DFT results

Calculations on As2Mg3 (Pn-3m, no. 224) with PET-OMat-S+D3(BJ) (machine-learned potential) (remark: without LO-TO splitting) yield a highest-frequency Γ mode without LO–TO splitting of 360 cm^-1.
With rev-vdW-DF2, we obtain for Cd3Se2SnTe2 (P4mm, no. 99) (uniaxial strain ε = -1.6% along [110]) an avg. transverse strain εT of 0.408 %.
Calculations on O2SnZn (P4mm, no. 99) with PBE+D3(BJ) (remark: doubtful) yield an electron effective mass of 0.32 mₑ.
Calculations on Na3S3SbSe (R3m, no. 160) ((0001) in-plane biaxial strain of -1.5%) with r2SCAN meta-GGA (remark: doubtful) yield a perpendicular strain ε⊥ along the (0001) normal of 1.271 %.
Calculations on GeBiSbTe4 (I-4m2) with DFT-LDA yield a lowest zone-centre optic mode frequency (negative when imaginary) of -89.49 cm^-1.
Calculations on CuSe (P4/nmm, no. 129) ([100] axis strained by -2.25%, remaining dimensions unchanged) with PBE+D3(BJ) yield a lowest zone-centre optic mode frequency (negative when imaginary) of 115.5 cm^-1.
As measured, unstrained Tl2As2SnS6 (P-3) has a volume of 25.17 Å³/atom (diffraction). Calculations on Tl2As2SnS6 (P-3) (+1% uniaxial strain along [0001]) with MACE-MPA-0 (machine-learned potential) yield a mean atomic volume of 27.4 Å³ per atom.
With LAK, we obtain for GeN8Si5 (Pm, no. 6) ((001) in-plane biaxial strain of +2.25%) a calculated lowest direct band-gap energy E_dir of 4.955 eV.
Calculations on GeI2LaY (R3m, no. 160) ((0001) in-plane biaxial strain of +2%) with DFT-LDA yield a calculated lowest direct band-gap energy E_dir of 0.490 eV.
Calculations on In3O6Ti (R3, no. 146) with DFT (PBEsol) yield a formation energy of -1.92 eV atom⁻¹.
In experiments on HfO2 (Fm-3m), the volume is 11.15 Å³/atom (diffraction). Calculations on cubic HfO2 (Fm-3m, no. 225) with SevenNet-l3i5+D3(BJ) (machine-learned potential) yield a mean atomic volume of 10.7 Å³ per atom.
With DFT (PBEsol), we obtain for Hf3O8Zr (P-42m, no. 111) ([001] axis strained by -3%, remaining dimensions unchanged) (remark: without LO-TO splitting) a highest-frequency Γ mode without LO–TO splitting of 715 cm^-1.
Calculations on a 2D sheet of BiSc3Se2Te4 with DFT (PBE) yield a lowest zone-centre optic mode frequency (negative when imaginary) of 38.10 cm^-1.
With PET-OMat-S (machine-learned potential), we obtain for CoFe2Ni (P4/mmm, no. 123) a lowest zone-centre optic mode frequency (negative when imaginary) of 107.1 cm^-1.
With PET-OMat-S+D3(BJ) (machine-learned potential), we obtain for Al2InN3 (Cm, no. 8) ((100) in-plane biaxial strain of -0.8%) an E(ε) − E(0) of 1.482 meV per atom and a mean in-plane stress σ∥ (positive = tensile) of -2.541 GPa.
With DFT-LDA, we obtain for Mo3Te8W (P-6m2, no. 187) (remark: doubtful) a hole effective mass mh* harmonically averaged over directions of 1.565 mₑ.
In experiments on InSb (F-43m), the volume is 33.98 Å³/atom (diffraction). Calculations on InSb-I with DFT (PBEsol) yield a mean atomic volume of 34.3 Å³ per atom.
With r2SCAN meta-GGA, we obtain for Li4O10TiV3 (P-4m2, no. 115) a net magnetic moment μ of 0.17 Bohr magnetons per atom.
With r2SCAN+D3(BJ), we obtain for HfSe4Ti (P-3m1, no. 164) (uniaxial strain ε = +3% along [11-20]) an E(ε) − E(0) of 7.041 meV per atom and a uniaxial tensile stress (negative in compression) of 3.242 GPa.
With DFT (PBEsol), we obtain for Cd2Zn3SeTe4 (R3m) (-2.4% uniaxial strain along [1-100], other dimensions held) an average nearest-neighbor distance of 2.612 Å, a shortest Zn–neighbor distance in the first coordination shell of 2.606 Å and a maximum distance from Zn to its first-shell neighbors of 2.629 Å.
With PBEsol+SOC, we obtain for WHfSe4 (Pmn21) a density of states within about 0.4 eV of the Fermi energy of 0.519 states/eV per atom.
With HSE06 hybrid DFT, we obtain for a sheet of WSSe (-1.5% biaxial strain in its plane) a calculated lowest direct band-gap energy E_dir of 2.601 eV.
Calculations on a 2D sheet of S3SeW2 (εxx = +4%, other strain components zero, x ∥ shortest lattice vector) with Stillinger-Weber (force field) yield an E(ε) − E(0) of 17.34 meV per atom and a σ2D (uniaxial, tensile positive) of 4.615 N/m.
With r2SCAN meta-GGA, we obtain for Ta2WCN2 (Pm) (+1.2% uniaxial strain along [001]) a maximum distance from W to its first-shell neighbors of 2.160 Å and an avg. transverse strain εT of -0.317 %.
With GLLB-SC, we obtain for C9Ge5SiSn3 (P31m, no. 157) a hole effective mass mh* harmonically averaged over directions of 0.316 mₑ.
With DFT (PBEsol), we obtain for O2Sn (P6222, no. 180) (remark: doubtful) a hole effective mass mh* harmonically averaged over directions of 6.633 mₑ.
Calculations on Fe2IrOsTa4 (R-3m, no. 166) with PET-OMat-S (machine-learned potential) yield a lowest zone-centre optic mode frequency (negative when imaginary) of 61.37 cm^-1.
Calculations on beta-Cl2Mg (P-3m1, no. 164) ((0001)-plane biaxial strain: +1.5%, cell clamped out of plane) with PET-OMat-S+D3(BJ) (machine-learned potential) yield a lowest zone-centre optic mode frequency (negative when imaginary) of 155.4 cm^-1.
With DFT (PBEsol), we obtain for NaO8Ta3 (Pmmn, no. 59) (uniaxial strain ε = +1.2% along [010]) an electron effective mass of 1.03 mₑ.
With GW (G0W0@LDA), we obtain for FeNNa (P63mc, no. 186) ((10-10) in-plane biaxial strain of +0.5%) a calculated bandgap of 0.52 eV.
Experiment gives AsGa (F-43m) a shear modulus of 47 GPa (polycrystal, 298 K) and a Young's modulus of 116 GPa. With SevenNet-l3i5+D3(BJ) (machine-learned potential), we obtain for WZ AsGa a modulus of rigidity (Hill average) of 27.04 GPa, an E_VRH of 71.03 GPa, a c11 of 101.5 GPa, a c12 of 47.94 GPa, a c13 of 37.21 GPa and a c33 of 124.1 GPa.
With PET-OMAD-S+D3(BJ) (machine-learned potential), we obtain for AlAs3Ga2 (P3m1, no. 156) ((0001) in-plane biaxial strain of +2.4%) a mean atomic volume of 22.9 Å³ per atom.